Computed values

Q: What does HSE06+D3 give for Li₂BaGeO₄ (#121)?
A: The atomic volume is 12.5 Å³ per atom.

Q: What does DFT-r2SCAN give for Sc₄Si₂N (#55)?
A: The atomic volume is 18.1 Å³ per atom.

Task: estimate the DFT-r2SCAN result for calcite lutetium orthoborate (#167).
Answer: atomic volume 11.3 Å³ per atom
In experiments on it, the volume is 11.31 Å³/atom (diffraction).

Task: estimate the DFT-r2SCAN result for Sr3Bi2Se6 (Cmcm).
Answer: atomic volume 30.2 Å³ per atom

Q: What does DFT-r2SCAN give for Pb₇ScTi₈O₂₄ (#99)?
A: The atomic volume is 13.0 Å³ per atom.

Task: estimate the DFT-r2SCAN result for Sc₅Pd₂Bi (#140).
Answer: atomic volume 21.6 Å³ per atom

Task: estimate the r2SCAN+rVV10 result for Y₅In₃ (#193).
Answer: atomic volume 29.1 Å³ per atom

Q: What does r2SCAN+rVV10 give for LaY₇O₁₂ (#15)?
A: The atomic volume is 15.2 Å³ per atom.

Q: What does DFT-r2SCAN give for HfCoZn (Imma)?
A: The atomic volume is 14.8 Å³ per atom.

Task: estimate the DFT-r2SCAN result for CaMg₃GeN₄ (#8).
Answer: atomic volume 12.8 Å³ per atom

Q: What does HSEsol give for MoAl31Bi16Sb16 (P1)?
A: The atomic volume is 30.0 Å³ per atom.

Task: estimate the DFT-r2SCAN result for GdCo₂Ge₂ (#139).
Answer: atomic volume 15.7 Å³ per atom

Q: What does r2SCAN+rVV10 give for Cs₄SrBr₆ (#167)?
A: The atomic volume is 42.3 Å³ per atom.

Q: What does DFT-r2SCAN give for LiMg₂ (#164)?
A: The atomic volume is 21.8 Å³ per atom.

Q: What does r2SCANh give for ordered Al₂Ge₀.₉₃₇₅Si₀.₀₆₂₅S (#81)?
A: The atomic volume is 21.8 Å³ per atom.

Q: What does DFT-HSE06 give for Ca₇ZnGe₁₆O₄₀ (#1)?
A: The atomic volume is 11.3 Å³ per atom.

Task: estimate the rev-vdW-DF2 result for BiTe (bismuth monotelluride) (#164).
Answer: atomic volume 34.9 Å³ per atom
As measured, BiTe (P-3m1) has a volume of 33.89 Å³/atom (diffraction).

Task: estimate the r2SCAN+rVV10 result for Sr₃Ga₂O₆ (#139).
Answer: atomic volume 13.5 Å³ per atom

Q: What does r2SCAN+rVV10 give for ordered ZnSnSb₀.₅As₁.₅ (#5)?
A: The atomic volume is 26.4 Å³ per atom.

Task: estimate the DFT-r2SCAN result for MnFe₃Al₄ (#123) (no spin).
Answer: atomic volume 11.6 Å³ per atom

Q: What does DFT-r2SCAN give for LaPtSn (P-62m)?
A: The atomic volume is 23.9 Å³ per atom.
Measurements on LaPtSn (Pnma) find a volume of 23.63 Å³/atom (diffraction).

Q: What does r2SCAN+rVV10 give for Bi₂WO₆ (BWO) (#41)?
A: The atomic volume is 13.6 Å³ per atom.
In the lab, Bi2WO6 (Pca21) shows a volume of 13.55 Å³/atom (diffraction).

Q: What does DFT-HSE06 give for BaPt₅ (#191)?
A: The atomic volume is 19.2 Å³ per atom.

Task: estimate the DFT-r2SCAN result for ordered Zr₀.₅Ti₀.₅Mn₂ (#12).
Answer: atomic volume 15.4 Å³ per atom

Q: What does DFT-HSE06 give for K₂SnO₃ (potassium metastannate) (#62)?
A: The atomic volume is 17.6 Å³ per atom.
Experiment gives it a volume of 17.66 Å³/atom (diffraction).

Q: What does r2SCAN+rVV10 give for CsLaCdSe3 (Cmcm)?
A: The atomic volume is 33.4 Å³ per atom.

Q: What does r2SCAN+rVV10 give for K₄ThO₄ (#12)?
A: The atomic volume is 20.4 Å³ per atom.

Task: estimate the DFT-r2SCAN result for La₄Zn₂N (#12).
Answer: atomic volume 26.1 Å³ per atom

Q: What does DFT-r2SCAN give for Ra5Ta4O15 (P-3m1)?
A: The atomic volume is 15.1 Å³ per atom.

Q: What does DFT-HSE06 give for Ca₂BiVO₆ (#36)?
A: The atomic volume is 14.9 Å³ per atom.

Q: What does r2SCAN+U give for GdNiO₃ (gadolinium nickelate) (#62)?
A: The atomic volume is 10.8 Å³ per atom.

Q: What does r2SCAN+rVV10 give for TlEr₃Te₂ (#12)?
A: The atomic volume is 28.4 Å³ per atom.